DFT results

formula  space group  case  functional  remark  result  measured
SnSi2O6  C2  -2.4% biaxial strain in the (010) plane  GGA-PBE  -  lattice parameter a 9.131 Å; unit cell dimension b 5.002 Å; c-axis lattice parameter 5.623 Å; volumetric mass density 3.503 g/cm3; nearest-neighbor distance averaged over all atoms 1.674 Å; shortest bond length from Si to its first coordination sphere 1.635 Å  -
tetragonal silver indium ditelluride (AgInTe<sub>2</sub>)  #115  -  GGA-PBE  -  lattice parameter a 4.592 Å; c-axis lattice parameter 6.588 Å; volumetric mass density 5.714 g/cm3; nearest-neighbor distance averaged over all atoms 2.809 Å; shortest bond length from In to its first coordination sphere 2.859 Å; longest In–X distance (X = first-shell neighbor) 2.859 Å  AgInTe2 (chalcopyrite, I-42d): density = 6.12 g/cm³ (X-ray)
orthorhombic barium titanium oxide (BaTiO<sub>3</sub>)  #38  -  GGA-PBEsol  -  lattice parameter a 3.954 Å; unit cell dimension b 5.655 Å; c-axis lattice parameter 5.673 Å; volumetric mass density 6.106 g/cm3; nearest-neighbor distance averaged over all atoms 2.072 Å; shortest Ti–X distance (X any atom) 1.874 Å  a = 3.99, b = 5.669, c = 5.682 Å (diffraction, on the paper's own axes); BaTiO3 (tetragonal, P4mm): density = 6.02 g/cm³ (calculated from crystal structure)
orthorhombic Ti<sub>9</sub>Co<sub>4</sub>NiGe<sub>8</sub>  #71  -  GGA-PBE  -  lattice parameter a 3.675 Å; unit cell dimension b 8.846 Å; c-axis lattice parameter 20.04 Å  -
rhombohedral InGaNSb  #160  -  GGA-PBEsol  -  lattice parameter a 3.871 Å; c-axis lattice parameter 19.72 Å; volumetric mass density 6.233 g/cm3; nearest-neighbor distance averaged over all atoms 2.181 Å; shortest bond length from N to its first coordination sphere 1.932 Å; longest N–X distance (X = first-shell neighbor) 1.932 Å  -
ilmenite nickel titanium oxide  -  +2.4% uniaxial strain along [1-100]  GGA-PBE  -  lattice parameter a 5.145 Å; c-axis lattice parameter 13.74 Å; volumetric mass density 4.974 g/cm3; nearest-neighbor distance averaged over all atoms 1.918 Å; shortest bond length from Ni to its first coordination sphere 2.043 Å; longest Ni–X distance (X = first-shell neighbor) 2.121 Å  unstrained NiTiO3 (hexagonal, R-3): density = 5 g/cm³ (298 K); unstrained NiTiO3 (ilmenite, R-3): a = 5.031, c = 13.788 Å (298 K)
orthorhombic FeSb<sub>2</sub>S<sub>4</sub>  #62  at 9 GPa  GGA-PBEsol  doubtful  lattice parameter a 10.53 Å; unit cell dimension b 3.542 Å; c-axis lattice parameter 12.76 Å; volumetric mass density 5.970 g/cm3; nearest-neighbor distance averaged over all atoms 2.296 Å; shortest bond length from Fe to its first coordination sphere 2.142 Å  FeSb2S4 (Pnma): a = 11.423, b = 3.765, c = 14.174 Å (diffraction, on the paper's own axes); FeSb2S4 (berthierite, Pnma) at ambient pressure: density = 4.64 g/cm³
hexagonal Sr<sub>3</sub>CrN<sub>3</sub>  #176  at 5 GPa  GGA-PBE  -  lattice parameter a 7.574 Å; c-axis lattice parameter 5.163 Å; volumetric mass density 4.621 g/cm3; nearest-neighbor distance averaged over all atoms 2.109 Å  Sr3CrN3 (P63/m) at ambient pressure: a = 7.724, c = 5.249 Å (single crystal, single-crystal X-ray diffraction)
monoclinic Ru<sub>2</sub>PS<sub>2</sub>Br  #4  +0.75% biaxial strain in the (001) plane  LDA  -  lattice parameter a 5.745 Å; unit cell dimension b 5.711 Å; c-axis lattice parameter 5.732 Å; volumetric mass density 6.662 g/cm3; nearest-neighbor distance averaged over all atoms 2.256 Å; shortest bond length from Br to its first coordination sphere 2.464 Å  -
tetragonal HfGeSi<sub>4</sub>N<sub>8</sub>  #82  -  GGA-PBEsol  -  lattice parameter a 6.738 Å; c-axis lattice parameter 6.599 Å; volumetric mass density 5.270 g/cm3; nearest-neighbor distance averaged over all atoms 1.767 Å; shortest bond length from Hf to its first coordination sphere 1.997 Å; longest Hf–X distance (X = first-shell neighbor) 1.997 Å  -
monoclinic InGa<sub>2</sub>Al<sub>3</sub>N<sub>6</sub>  #8  -1.5% uniaxial strain along [100]  GGA-PBEsol  -  lattice parameter a 5.466 Å; unit cell dimension b 9.649 Å; c-axis lattice parameter 5.185 Å; volumetric mass density 5.092 g/cm3; nearest-neighbor distance averaged over all atoms 1.915 Å; shortest bond length from Ga to its first coordination sphere 1.952 Å  -
BiMn2VO7  Cm  -1% biaxial strain in the (001) plane  GGA-PBE  -  lattice parameter a 7.279 Å; unit cell dimension b 7.052 Å; c-axis lattice parameter 5.435 Å; volumetric mass density 5.855 g/cm3; nearest-neighbor distance averaged over all atoms 1.855 Å; shortest bond length from Mn to its first coordination sphere 1.890 Å  -